Computed values

Compound & Symmetry & Case & Theory & Remark & Result & experiment \\
\hline
ordered Cd0.5Zn0.5Te & P3m1 & (0001) in-plane biaxial strain of -0.8% & GGA-PBE & - & strain along the (0001) plane normal 0.494 % & - \\
ordered ZnSe0.25Te0.75 & P3m1 & - & HSE06+D3(BJ) & - & calculated band gap 1.65 eV & - \\
Al4C2Si & R3m & - & GGA-PBE & - & volume 14.1 A^3/atom & - \\
TaMo5 & P2/m & under uniaxial strain of +1.5% in the [010] direction & DFT-LDA & - & calculated band gap 0.00 eV & - \\
Fe2PtNi & Pmmm & (001) in-plane biaxial strain of +3% & EAM (force field) & - & energy relative to the unstrained structure 16.25 meV/atom; mean in-plane stress σ∥ (positive = tensile) 7.252 GPa & - \\
VTiCN & P4/mmm & under uniaxial strain of +1% in the [001] direction & GFN1-xTB (tight binding) & - & energy relative to the unstrained structure 1.085 meV/atom; σ (uniaxial, tension positive) 3.383 GPa & - \\
A15 Nb3Sb & - & (111) in-plane biaxial strain of +2% & r2SCAN meta-GGA & - & calculated band gap 0.00 eV & unstrained Nb3Sb (A15, Pm-3n): band gap 0 eV (a metal, no gap) \\
HfSe3 & - & sheet & r2SCAN meta-GGA & without LO-TO splitting & highest optical phonon frequency at Γ 304 cm-1 & - \\
Ta3VO10 & Pm & +1.5% biaxial (100) strain at constant perpendicular cell length & GGA-PBEsol & doubtful & min. Ta–1NN distance 1.865 Å & - \\
Ge6O & P-31c & - & SevenNet-0 (machine-learned potential) & - & volume 17.4 A^3/atom & - \\
InBP2 & R3m & (0001) in-plane biaxial strain of -2% & r2SCAN meta-GGA & - & near-Fermi-level density of states (DOS, window half-width ≈ 0.2 eV) 0.080 states/eV per atom & - \\
Ge5Si & Imm2 & - & HSE06@PBE & - & calculated lowest direct band-gap energy E_dir 1.197 eV & - \\
La3AgSiS7 & P63 & (0001) in-plane biaxial strain of -1.5% & GGA-PBE & - & energy relative to the unstrained structure 3.416 meV/atom; mean in-plane stress σ∥ (positive = tensile) -1.501 GPa & - \\
CaAu2ZrSe4 & I-4m2 & - & GGA-PBE & - & crystallographic density Dx 7.010 g/cc; average nearest-neighbour interatomic distance 2.737 Å; cell length a 5.459 Å; unit-cell parameter c 13.37 Å; mean bond length between the Ca site and its 5 nearest neighbours 2.887 Å & - \\
VReS2Se2 & P3m1 & with the lattice vectors of TaReS2Se2 & TPSS & - & spin polarisation near the Fermi level -21.22 %; maximum local spin moment 0.603 μB & - \\
Rb2Cr4O7 & Cm & - & PBE+U & - & magnetic moment per atom 0.92 Bohr magnetons per atom & - \\
Ta4WC5 & I4/m & under uniaxial strain of +1.5% in the [001] direction & GGA-PBEsol & - & calculated band gap 0.00 eV & - \\
Heusler TiRu2Al & Fm-3m & - & r2SCAN meta-GGA & - & near-Fermi-level density of states (DOS, window half-width ≈ 0.2 eV) 0.858 states/eV per atom; mean Fermi velocity ⟨vF⟩ 3.433 10⁵ m/s & - \\
Nb2Mo & P-3m1 & - & PET-OMAD-S (machine-learned potential) & - & elastic modulus C44 62.27 GPa; VRH Poisson's ratio 0.377; longitudinal sound speed in the polycrystalline material 5.102 km s⁻¹; aggregate shear-wave velocity VS 2.264 km s⁻¹; elastic Debye temperature θD 297.6 K & - \\
ZrPbSi2O8 & Pmmm & - & SevenNet-l3i5 (machine-learned potential) & - & lowest q = 0 optical phonon frequency ν_opt (minus sign if imaginary) -323.2 cm-1 & - \\
MnP-type chromium phosphide & - & (001) in-plane biaxial strain of +0.75% & PET-OMat-S (machine-learned potential) & - & volume 12.3 A^3/atom & unstrained CrP (Pnma): volume 12.47 Å³/atom (diffraction) \\
A7 antimony & - & under 0.5 GPa pressure & GGA-PBE & - & volume 31.4 A^3/atom & Sb (R-3m) at ambient pressure: volume 30.21 Å³/atom (299 K, diffraction) \\
HfCo6Ge3Si3 & P-6m2 & under 6 GPa pressure & r2SCAN meta-GGA & - & cell length a 4.873 Å; unit-cell parameter c 7.555 Å; crystallographic density Dx 8.917 g/cc; average nearest-neighbour interatomic distance 2.360 Å; mean bond length between the Hf site and its 20 nearest neighbours 2.965 Å & - \\
Ca3NiReSe7 & I4mm & under 4.5 GPa pressure & GGA-PBE & - & near-Fermi-level density of states (DOS, window half-width ≈ 0.4 eV) 0.538 states/eV per atom & - \\
rock-salt LaSe & Fm-3m & - & MACE-MPA-0 (machine-learned potential) & - & Voigt–Reuss–Hill shear modulus 32.48 GPa; isotropic Young's modulus in the Voigt–Reuss–Hill (VRH) scheme 83.93 GPa; elastic modulus C11 162.3 GPa; elastic modulus C12 19.69 GPa; elastic modulus C44 17.99 GPa; VRH Poisson's ratio 0.292 & - \\
YLuSi2O7 & C2 & (001) in-plane biaxial strain of +0.8% & HSE06@PBE & - & calculated band gap 6.44 eV & - \\
SrFeCO2 & P4/mmm & +1.5% axial strain along [001] at fixed cross-section & GGA-PBEsol & - & magnetic moment per atom 0.35 Bohr magnetons per atom & - \\
Cd3RhCrO6 & R-3c & - & r2SCAN meta-GGA & - & magnetic moment per atom 0.00 Bohr magnetons per atom & - \\
14H-silicon carbide & P3m1 & - & GGA-PBEsol & - & cell length a 3.081 Å; unit-cell parameter c 35.26 Å; crystallographic density Dx 3.216 g/cc; average nearest-neighbour interatomic distance 1.886 Å; min. Si–1NN distance 1.885 Å; maximum first-shell Si–neighbour separation r_max 1.894 Å & a = 3.08, c = 35.277 Å (diffraction); SiC (phase not stated): density 3.2 g/cm³ (fiber) \\
rocksalt hafnium carbide & Fm-3m & - & PET-OMAD-S (machine-learned potential) & without LO-TO splitting & highest optical phonon frequency at Γ 399 cm-1 & - \\
hafnium ditelluride & P-3m1 & - & r²SCAN+rVV10 & - & near-Fermi-level density of states (DOS, window half-width ≈ 0.2 eV) 0.151 states/eV per atom; mean Fermi velocity ⟨vF⟩ 3.717 10⁵ m/s & - \\
ZnIn2GeO6 & P-6m2 & - & r2SCAN meta-GGA & - & heat of formation -1.67 eV atom⁻¹ & - \\